DFT results

- (118)-oriented Cu6 Fe2 S12 Sn3 Zn1 surface [I4̄]: r2SCAN meta-GGA (remark: may be polar) surface energy per unit area 0.48 J/m2
- Ta7Ni6 [R-3m], (10-14) surface, no spin: r2SCAN meta-GGA electron work function 4.06 eV
- PbIn2S4 [Pnma]: HSE06 hybrid DFT HSE06 minimum same-k energy spacing from the lowest conduction band to the next near the conduction band minimum (up to 5 eV) 0.00 eV
- N6 Ta1 Ti5 [C2/m]: r2SCAN meta-GGA bulk elastic modulus 303 GPa
- Ge1 In2 Te1 [I4̄2d]: HSEsol magnetic moment 0.00 Bohr magnetons per atom
- ordered Mg₀.₂₅Hg₀.₇₅S [I4̄2m], temperature: 300: Boltzmann equation in r²SCAN average lattice thermal conductivity at room temperature (r2SCAN) 0.561 W/m·K, lattice contribution to the thermal conductivity along the least conducting axis at room temperature, calculated by solving the BTE with the r²SCAN functional 0.51 W/m·K, κph anisotropy ratio (max/min, 300 K, r2SCAN-BTE) 1.14, r2SCAN BTE mode-averaged phonon linewidth normalized by frequency at room temperature 6.95 %, coherence fraction κC/(κP + κC) at room temperature from r2SCAN BTE calculations 28.03 %
- Pd2 S3 [Pmmn]: r²SCAN+rVV10 formation energy per atom -0.31 eV atom⁻¹
- (101̄2)-oriented As1 Cr1 surface [P6₃/mmc]: r2SCAN meta-GGA surface energy per unit area 1.21 J/m2
- (101̄0)-oriented Ga1 In1 O5 Zn2 surface [P6₃/mmc]: r2SCAN meta-GGA surface energy per unit area 1.08 J/m2
- Mn1 Se4 Zn3 [P4̄3m]: r²SCAN+rVV10 magnetic moment 0.00 Bohr magnetons per atom
- Fe2 Mn3 Si3 [P6₃/mcm]: r2SCAN meta-GGA magnetic moment 1.61 Bohr magnetons per atom
- Bi3Ru3O11 [Pn-3]: r2SCAN meta-GGA average volume per atom 11.9 Å3/atom; vs experiment: volume = 11.84 Å³/atom (diffraction)
- Y4BiS2 [Cmcm]: Eliashberg theory (on r²SCAN's linear response, with PBEsol's spin-orbit correction) linear specific heat coefficient γel (r2SCAN, incl. any SOC correction) 6.32 mJ/(mol K²), anisotropic Eliashberg Tc with the r2SCAN functional (incl. SOC correction, if any) 0.0 K, electron-phonon interaction constant λ 0.27, superconducting transition temperature from isotropic Eliashberg theory 0.0 K, λep⟨(ħω)²⟩ in r²SCAN, including any correction for spin–orbit coupling 82 meV², α²F-weighted log-average phonon energy from r2SCAN, including any correction for SOC 11.9 meV
- F16 Mn7 [R3̄]: HSE06 hybrid DFT highest Γ-point phonon frequency without LO–TO splitting (HSE06) 623 cm^-1, IR intensity of the strongest mode (HSE06) 913 km/mol per formula unit, HSE06 total integrated infrared absorption intensity per unit volume 20.31 km/mol per Å³, HSE06 IR intensity ratio I_max/ΣI 14 %
- (101̄)-oriented Ba1 Cu1 Te2 surface [P2₁/c]: r2SCAN meta-GGA surface energy per unit area 0.27 J/m2
- SrCaCoN2 [C2/m], (20-1) surface: r2SCAN meta-GGA ionisation energy 1.41 eV
- fcc Th, spin-orbit: if heavy: the Boltzmann equation for a metal (on r²SCAN's electron-phonon coupling, with PBEsol's spin-orbit correction) phonon-limited electrical resistivity at room temperature (r2SCAN, including any spin-orbit correction) 14.10 uOhm cm, minimum over directions of the phonon-limited resistivity ρ at room temperature (r2SCAN, with SOC correction if any) 14.10 uOhm cm, resistivity along the most resistive direction divided by that along the least resistive (r²SCAN, any spin-orbit correction included) 1.00, electron λ_mfp (300 K, r2SCAN, any SOC correction applied) 6.6 nm, Drude relaxation time at room temperature (r2SCAN, with any spin-orbit correction) 8.9 fs, r2SCAN resistivity of a square wire of width 8 nm at room temperature, including any spin-orbit correction 25.0 uOhm cm
- zinc-blende ZnSe: r²SCAN+rVV10 mass per unit volume 5.34 g/cm^3, cohesion energy 3.02 eV atom⁻¹; vs experiment: density = 5.263 g/cm³ (stilleite, cubic, 298 K, X-ray cell volume), cohesive energy = 2.58 eV per atom (heats of formation)
- orthorhombic CaMoO₃: r²SCAN+U computed minimum direct energy gap 1.20 eV
- Al2 Co3 Fe1 [P3̄m1]: r²SCAN+rVV10 computed band gap 0.00 eV
- HfMoP [P-62m]: r²SCAN+rVV10 magnetic moment 0.00 Bohr magnetons per atom
- Er1 Mn2 Si2 [I4/mmm]: r2SCAN meta-GGA shear modulus 90 GPa, elastic modulus 220 GPa
- ordered Ba₀.₇₅Ca₀.₂₅Si₂ [R32]: r2SCAN meta-GGA formation energy per atom -0.42 eV atom⁻¹
- (101)-oriented As1 In3 P2 surface [Cc]: r²SCAN+rVV10 surface energy per unit area 0.79 J/m2
- (100)-oriented Ca3 Cd1 O4 surface [Pm3̄m]: r2SCAN meta-GGA surface energy per unit area 0.78 J/m2
- (101)-oriented Ge3 Mo5 surface [I4/mcm]: DFT (PBEsol) electron work function 4.48 eV
- CsBaBr3 [R3c]: a thermal average over PBEsol's bands (fitted to HSE06's) electron conductivity effective mass (HSE06) 0.425 m₀
- SrLaNiRuO6 [Pc]: r²SCAN+U bulk elastic modulus 161 GPa
- K2NaInF6 [Fm-3m], (210) surface: r2SCAN meta-GGA surface energy per unit area 0.48 J/m2
- Bi1 Hg1 Sb1 [Cm]: r²SCAN+rVV10 mass per unit volume 9.74 g/cm^3, energy relative to competing phases 57 meV/atom, cohesion energy 1.96 eV atom⁻¹, Fermi-level density of states 0.29 per eV per atom
- Ge1 Hf1 Mn1 [P6̄2m]: r2SCAN meta-GGA formation energy per atom -0.64 eV atom⁻¹
- HgTi3N2 [P63/mmc]: r2SCAN meta-GGA bulk elastic modulus 183 GPa